Compound  Symmetry  System  Theory  Remark  Highest zone-center phonon frequency [cm-1]  expt.
Sc3InN4  Pm-3m  on the lattice of Sc3TiN4  LDA  without LO-TO splitting  618  -
Ba2ZrSnO6  P4/mmm  -  MACE-MPA-0+D3(BJ) (machine-learned potential)  without LO-TO splitting  710  -
Sr2CaZr2O7  I4mm  -  rigid-ion Morse (force field)  without LO-TO splitting  908  -
BN  Fmm2  -1.2% uniaxial strain along [100]  LDA  without LO-TO splitting  1429  unstrained BN (hexagonal, AA' stacking, P63/mmc): highest zone-centre phonon 1367 cm⁻¹ (infrared spectroscopy)
K3Ag3P2  Pmmm  -  SevenNet-0 (machine-learned potential)  without LO-TO splitting  415  -
WSSe  -  nanosheet, +2% biaxial strain in its plane  PET-OMat-S (machine-learned potential)  without LO-TO splitting  404  -
hcp Gd  -  -  PBEsol  without LO-TO splitting  98  -
InBPSb  Pmm2  -  PBE  without LO-TO splitting  745  -
Al2AsSb  Pmn2_1  -  PET-OMat-S (machine-learned potential)  without LO-TO splitting  355  -
trigonal Te  -  +3% shear strain between [1-100] and [0001]  PET-OMAD-S+D3(BJ) (machine-learned potential)  doubtful: it relaxed to a cell whose proportions differ from the given one's by over 8%; without LO-TO splitting  111  unstrained Te (P3221): highest zone-centre phonon 141 cm⁻¹ (Raman at room temperature)
BaCaSn2O6  P4mm  -  MACE-MPA-0 (machine-learned potential)  without LO-TO splitting  713  -
zinc-blende InP  -  +2% biaxial strain in the (001) plane, other dimensions held  PBEsol  without LO-TO splitting  284  unstrained InP (zinc blende (B3), F-43m): highest zone-centre phonon 306.9 cm⁻¹ (confocal micro-Raman)